{"compound": "V2CrMo3Mn6", "space_group": "I4mm", "system": "at 4.5 GPa", "method": "r²SCAN", "change in volume [%]": -1.558}
{"compound": "Pb3MgSe2Te2", "space_group": "Cmm2", "method": "HSE06", "onset of strong absorption (10 per μm) [eV]": 1.942, "reflectance at 589 nm [%]": 45.55, "refractive index at 589 nm": 5.039, "extinction coefficient at 589 nm": 0.740, "extinction coefficient at 193 nm": 1.574}
{"compound": "In2Au", "space_group": "Fm-3m", "system": "uniaxial strain ε = +0.75% along [111]", "measured": "unstrained In2Au (Fm-3m): volume 22.91 Å³/atom (diffraction)", "method": "PET-MAD-S 1.6 (machine-learned potential)", "volume [Å³/atom]": 23.7}
{"compound": "Co2ZrSi2", "space_group": "I4/mmm", "system": "-2% uniaxial strain along [100]", "method": "LDA", "density of states within about 0.2 eV of the Fermi level [states/eV per atom]": 0.512}
{"compound": "MnFe4Al3", "space_group": "P4/mmm", "method": "GGA-PBEsol", "lowest optical phonon at the zone centre (negative if imaginary) [cm⁻¹]": 132.8}
{"compound": "Al4RuIr5Ta2", "space_group": "I4/mmm", "method": "TM", "remark": "doubtful: it includes the strain energy of another functional's geometry", "formation energy [eV/atom]": -0.82}
{"compound": "L12 PtNi3", "space_group": "Pm-3m", "system": "+2% biaxial strain in the (111) plane", "method": "MACE-MPA-0 (machine-learned potential)", "energy relative to the unstrained cell [meV/atom]": 11.58, "mean in-plane stress, positive in tension [GPa]": 7.219}
{"compound": "PbBaO2", "space_group": "P4/mmm", "method": "LDA", "bulk modulus [GPa]": 99}
{"compound": "NiAgCu2In2", "space_group": "P3m1", "method": "PET-OMat-S (machine-learned potential)", "remark": "without LO-TO splitting", "highest zone-center phonon frequency [cm-1]": 182}
{"compound": "bcc Hf", "method": "BEEF-vdW", "remark": "doubtful: the cell is unstable against strain in DFT", "elastic constant C11 [GPa]": 77.46, "elastic constant C12 [GPa]": 118.6, "elastic constant C44 [GPa]": 56.84}
{"compound": "Al3PtCo2", "space_group": "P4/mmm", "method": "GGA-PBEsol", "lowest optical phonon at the zone centre (negative if imaginary) [cm⁻¹]": 79.50}
{"compound": "Ge2SeTe", "space_group": "P2_1/m", "method": "GW (G0W0@PBE)", "remark": "doubtful: the step to a band edge, which was taken from another method's bands, may not hold here", "calculated band gap [eV]": 0.40}
{"compound": "SnMoS4", "system": "sheet, +3.2% biaxial strain in its plane", "method": "GGA-PBEsol", "electron affinity [eV]": 5.89}
{"compound": "Ga3Rh4Zr", "space_group": "R-3m", "method": "BEEF-vdW", "calculated band gap [eV]": 0.00}
{"compound": "ZnCa2O2I2", "space_group": "C2/m", "method": "r²SCAN", "density [g/cm³]": 4.385, "mean distance to the nearest neighbour [Å]": 2.360, "lattice constant a [Å]": 11.27, "lattice constant b [Å]": 4.033, "lattice constant c [Å]": 8.409, "β of the conventional cell [°]": 121.3}
{"compound": "WCd3N4", "space_group": "I-42m", "method": "GGA-PBEsol", "lowest optical phonon at the zone centre (negative if imaginary) [cm⁻¹]": 86.62}